Calculated properties

1. UPd2Al3 (P6/mmm): r2SCAN-L (remark: not the ground state) calculated electronic band gap 0.00 eV [experimental value: band gap = 0 eV (a metal, no gap)]
2. orthorhombic PtCuF4 (Immm), +3% uniaxial strain along [100]: r2SCAN-L N(E) within ~0.2 eV of EF 0.382 states/eV per atom, spin polarisation in the vicinity of the Fermi level -82.64 %, maximum local spin moment 0.540 μB
3. trigonal UAs2O6 (P-3m1): HSE (remark: doubtful) CBM effective mass 1.04 m₀
4. tetragonal MoRhNi2 (P4/mmm): r²SCAN net magnetic moment μ 0.26 μB per atom
5. tetragonal RuPtAg2Al4 (P4mm): DFT-LDA (remark: doubtful: it includes the strain energy of another functional's geometry) ΔEf -0.49 eV per atom
6. monoclinic TiHfZrTaSe8 (Cm), at 2 GPa: optB88-vdW N(E) within ~0.4 eV of EF 0.369 states/eV per atom
7. MgGa2Se4 (R3m): SevenNet-0 (machine-learned potential) atomic volume 23.5 Å³ per atom
8. tetragonal CdFeRh4Al2 (P4/mmm): r2SCAN+rVV10 net magnetic moment μ 0.57 μB per atom
9. cubic MgMnIrPt (F-43m): DFT-LDA (remark: not the ground state) ΔEf -0.23 eV per atom
10. tetragonal Hf2NiRh (P4/mmm): r2SCAN-L N(E) within ~0.2 eV of EF 0.950 states/eV per atom
11. FePd2Ag (P4/mmm): DFT-LDA μ_orb of the most magnetic element 0.083 μB
12. CoPtNi2Cu4 (I4mm): MS-B86bl N(E) within ~0.2 eV of EF 0.669 states/eV per atom, spin polarisation in the vicinity of the Fermi level -34.70 %, maximum local spin moment 1.996 μB
13. orthorhombic Sr2Mn4PbSi3 (Amm2): PET-OMat-S (machine-learned potential) K0 45 GPa
14. trigonal GaAl2Sb3 (P3m1), P3m1 order with 33% unlike pairs: r2SCANh calculated direct gap Eg,dir 1.140 eV
15. cubic CrZn12 (Im-3): SevenNet-l3i5 (machine-learned potential) (remark: not the ground state) K0 66 GPa
16. monoclinic C10H4Br2N4S4 (P2_1/c): r2SCAN+rVV10 harmonic mean of the directional hole effective masses 1.125 m₀
17. tetragonal AgCuHgSnTe4 (I-4): PBEsol0 calculated direct gap Eg,dir 0.752 eV
18. tetragonal Ru2CoNiAl4 (P4mm): HSE second-order elastic constant C33 371.0 GPa, second-order elastic constant C44 122.8 GPa, ν_VRH 0.239, polycrystalline longitudinal sound velocity 7.136 km/s, transverse elastic wave velocity in the polycrystal 4.179 km/s, elastic Debye temperature θD 596.3 K
19. hexagonal NaLiB2C2 (P-6m2), +3% uniaxial strain along [0001]: r²SCAN calculated electronic band gap 1.04 eV
20. orthorhombic Hf3GaN2 (Immm): WC N(E) within ~0.2 eV of EF 0.290 states/eV per atom
21. Pb3Ge2O7 (R-3c): SevenNet-0 (machine-learned potential) atomic volume 18.5 Å³ per atom
22. H2MgF4 (C2/m): rev-vdW-DF2 calculated density 2.650 g/cc, average distance from each atom to its closest neighbor 1.263 Å, length of lattice vector a 9.920 Å, unit cell dimension b 4.079 Å, cell length c 3.321 Å, ∠(a, c) of the conventional cell 107.4 degrees
23. BaAu2 (P6/mmm): SOGGA11 (remark: doubtful) mean Fermi velocity ⟨vF⟩ 6.958 10⁵ m/s
24. tetragonal BaRu2GeP (I4mm): PET-OMAD-S (machine-learned potential) Hill shear modulus 49.91 GPa, Young's modulus (Voigt–Reuss–Hill average) 122.5 GPa, second-order elastic constant C11 172.4 GPa, second-order elastic constant C12 69.03 GPa, second-order elastic constant C13 48.83 GPa, second-order elastic constant C33 72.15 GPa
25. L12 PtCo3, -0.8% biaxial strain in the (110) plane: GGA-PBEsol (remark: doubtful) magnetocrystalline anisotropy energy E_MCA (positive favors an easy axis) 0.048 meV/atom, Ku 0.666 MJ/m³ [experimental value: unstrained PtCo3 (hexagonal, P63/mmc): magnetic anisotropy constant = 2 MJ/m³]
26. Mg5Zr3 (I4/mmm): SOGGA11 calculated electronic band gap 0.00 eV
27. rhombohedral Cs3Rb2AuSbAs (R3m): HSE atomic volume 41.4 Å³ per atom
28. tetragonal HfMnAg (I4mm): GGA-PBEsol calculated density 11.31 g/cc, average distance from each atom to its closest neighbor 2.748 Å, length of lattice vector a 3.312 Å, cell length c 9.134 Å, average Mn-site bond length (12 nearest neighbors) 2.908 Å
29. tetragonal Cs2O8IBr (I-4m2): TPSS calculated direct gap Eg,dir 2.963 eV
30. Ti2TaMn (I4/mmm): PET-OMat-S (machine-learned potential) lowest ω_opt(Γ) (< 0 if imaginary) 100.1 cm^-1
31. monoclinic Hf2CoNiSi4 (Pm): r²SCAN ΔEf -0.59 eV per atom
32. triclinic C18H4Cl4N4S4 (P-1), at 2 GPa: HSEsol calculated electronic band gap 1.77 eV